SnSi7 (P-43m) was studied in GFN1-xTB (tight binding), where its theoretical Vickers hardness (Hv, empirical model) equals 5.946 GPa, its aggregate compressional wave velocity VP equals 6.950 km s⁻¹, its transverse elastic wave velocity in the polycrystal equals 3.716 km s⁻¹ and its elastic Debye temperature θD equals 434.8 K.
Within r²SCAN+rVV10, Si (Ia-3) (remark: doubtful) is found to have a theoretical Vickers hardness (Hv, empirical model) of 11.04 GPa, an aggregate compressional wave velocity VP of 8.661 km s⁻¹, a transverse elastic wave velocity in the polycrystal of 5.350 km s⁻¹ and an elastic Debye temperature θD of 667.1 K. In the lab, it shows a Debye temperature of 517 K (polycrystal, calorimetric, low-temperature heat capacity). In the lab, Si (Fd-3m) shows a microindentation hardness of 11.27 GPa, a longitudinal speed of sound of 8600 m/s, or 8.6 km/s and a transverse speed of sound of 5420 m/s (average value).
B4P3N (P-43m) was studied in GFN1-xTB (tight binding), where its theoretical Vickers hardness (Hv, empirical model) equals 24.13 GPa, its aggregate compressional wave velocity VP equals 11.64 km s⁻¹, its transverse elastic wave velocity in the polycrystal equals 7.281 km s⁻¹ and its elastic Debye temperature θD equals 1096 K.
Within GGA-PBEsol, alpha-Sn (Fd-3m) is found to have a theoretical Vickers hardness (Hv, empirical model) of 3.301 GPa, an aggregate compressional wave velocity VP of 3.556 km s⁻¹, a transverse elastic wave velocity in the polycrystal of 1.972 km s⁻¹ and an elastic Debye temperature θD of 199.8 K. As measured, it has a Debye temperature of 210 K (gray, calorimetric, low-temperature limit). As measured, Sn (I41/amd) has a Knoop hardness of 7.2 kgf/mm² (polycrystal, 50 g load) and a transverse speed of sound of 1.67 km/s (298 K). As measured, Sn (phase not stated) has a longitudinal speed of sound of 3.32 km/s (plate (bulk) velocity).
Within PET-OMAD-S (machine-learned potential), B4SbP3 (P-43m) is found to have a theoretical Vickers hardness (Hv, empirical model) of 16.38 GPa, an aggregate compressional wave velocity VP of 8.293 km s⁻¹, a transverse elastic wave velocity in the polycrystal of 5.117 km s⁻¹ and an elastic Debye temperature θD of 716.1 K.
Within PET-OMAD-S (machine-learned potential), In3GaP4 (P-43m) is found to have a theoretical Vickers hardness (Hv, empirical model) of 4.856 GPa, an aggregate compressional wave velocity VP of 4.864 km s⁻¹, a transverse elastic wave velocity in the polycrystal of 2.630 km s⁻¹ and an elastic Debye temperature θD of 302.9 K.
zinc-blende SiC was studied in PET-MAD-S 1.6+D3(BJ) (machine-learned potential), where its theoretical Vickers hardness (Hv, empirical model) equals 26.30 GPa, its aggregate compressional wave velocity VP equals 11.63 km s⁻¹, its transverse elastic wave velocity in the polycrystal equals 7.318 km s⁻¹ and its elastic Debye temperature θD equals 1105 K. Experiment gives it a Vickers hardness of 26 GPa (β), a longitudinal speed of sound of 11.2 km/s (cubic) and a Debye temperature of 1200 K (3C). Experiment gives SiC (phase not stated) a transverse speed of sound of 7485 m/s (ceramic).
Ge5SiN8 (F-43m) was studied in SevenNet-0+D3(BJ) (machine-learned potential), where its theoretical Vickers hardness (Hv, empirical model) equals 21.10 GPa, its aggregate compressional wave velocity VP equals 8.540 km s⁻¹, its transverse elastic wave velocity in the polycrystal equals 4.779 km s⁻¹ and its elastic Debye temperature θD equals 741.2 K.
Within PET-MAD-S 1.6+D3(BJ) (machine-learned potential), spinel Sn3N4 is found to have a theoretical Vickers hardness (Hv, empirical model) of 15.68 GPa, an aggregate compressional wave velocity VP of 6.637 km s⁻¹, a transverse elastic wave velocity in the polycrystal of 3.723 km s⁻¹ and an elastic Debye temperature θD of 523.9 K. Experimentally, it has a Vickers hardness of 11 GPa (γ, spinel).
Ga3BAs4 (P-43m) was studied in MACE-MPA-0 (machine-learned potential), where its theoretical Vickers hardness (Hv, empirical model) equals 5.574 GPa, its aggregate compressional wave velocity VP equals 4.872 km s⁻¹, its transverse elastic wave velocity in the polycrystal equals 2.688 km s⁻¹ and its elastic Debye temperature θD equals 322.6 K.
Within GGA-PBEsol, zinc-blende GaSb is found to have a theoretical Vickers hardness (Hv, empirical model) of 4.645 GPa, an aggregate compressional wave velocity VP of 4.067 km s⁻¹, a transverse elastic wave velocity in the polycrystal of 2.348 km s⁻¹ and an elastic Debye temperature θD of 254.1 K. In the lab, GaSb (F-43m) shows a hardness of 450 kgf/mm², or 4.41 GPa (zincblende), a longitudinal speed of sound of 4.3 km/s, a transverse speed of sound of 2.52 km/s and a Debye temperature of 266 K (referred to 0 K).
Within GFN1-xTB (tight binding), zinc-blende GaN is found to have a theoretical Vickers hardness (Hv, empirical model) of 8.220 GPa, an aggregate compressional wave velocity VP of 5.616 km s⁻¹, a transverse elastic wave velocity in the polycrystal of 3.180 km s⁻¹ and an elastic Debye temperature θD of 448.7 K. As measured, it has a Knoop hardness of 1830 kgf/mm² (zincblende). As measured, GaN (P63mc) has a transverse speed of sound of 4.444 km/s (single crystal, average of measured single-crystal elastic constants). As measured, GaN (wurtzite, P63mc) has a longitudinal speed of sound of 8 km/s and a Debye temperature of 600 K.